DFT results

| Compound | Space group | System | Theory | Remark | Result | experiment |
|---|---|---|---|---|---|---|
| CaIrO3 | Cmcm | (110) surface, 12.1 Å film | r2SCAN | doubtful | maximum site-projected spin moment 0.562 μB | - |
| (11-20) NaTl<sub>2</sub>CrCl<sub>6</sub> surface | P-3m1 | 10.3 Å thick film | HISS | - | maximum site-projected spin moment 2.899 μB | - |
| MnFe2Al | I4/mmm | - | r2SCAN | - | maximum site-projected spin moment 2.648 μB | - |
| In<sub>2</sub>MnTeO<sub>8</sub> | Cmmm | - | PBEsol+SOC | - | maximum site-projected spin moment 2.727 μB; maximum absolute site-resolved orbital moment m<sub>orb</sub> 0.021 μB | - |
| (11-20) FrOsF<sub>6</sub> surface | R-3 | 4.0 Å thick film | HSE06 | - | maximum site-projected spin moment 1.736 μB | - |
| BaCo<sub>2</sub>F<sub>6</sub> | P-31m | - | HISS | - | maximum site-projected spin moment 2.755 μB | - |
| TiVO4 | P21/m | - | HSE06 | - | maximum site-projected spin moment 0.790 μB | - |
| W2FeLiO8 | C2/c | - | PBEsol | not the ground state | maximum site-projected spin moment 3.833 μB | ordered moment 4.2 μB (for Fe, give or take 0.1, the amplitude of a nearly circular cycloid, at 5 K, by neutron diffraction, on a powder) |
| Ca<sub>3</sub>InN<sub>3</sub> | P6<sub>3</sub>/m | neutral V<sub>Ca</sub>, 28 atoms/cell | DSH | doubtful: differences from other cells or methods may come from unequal k-meshes, smearings or other settings | maximum site-projected spin moment 0.626 μB | - |
| orthorhombic CuGeO<sub>3</sub> | Pmma | sheet, 2-layer | r2SCAN+D3(BJ) | not the ground state | maximum site-projected spin moment 0.685 μB | - |
| CmCl3 | P63/m | (10-10) surface, 19.1 Å film | HSE06 | - | maximum site-projected spin moment 6.783 μB | - |
| CsVS<sub>3</sub> | P-1 | - | HSE06 | - | maximum site-projected spin moment 1.044 μB | - |
| MgCoCuO<sub>4</sub> | Imma | - | EV93 | doubtful: the moment doesn't fit the electron count, so bands are partly filled on this k-mesh | maximum site-projected spin moment 0.863 μB | - |
| MgSc2VO6 | P1 | - | optPBE-vdW | - | maximum site-projected spin moment 0.916 μB | - |
| BaNbRhO6 | P312 | (11-20) surface, 7.9 Å film | HISS | - | maximum site-projected spin moment 0.415 μB | - |
| TiSi2-type RuAl<sub>2</sub> | - | Sb<sub>Al</sub>, 1 out of 16 | PBEsol+U | - | maximum site-projected spin moment 0.018 μB | - |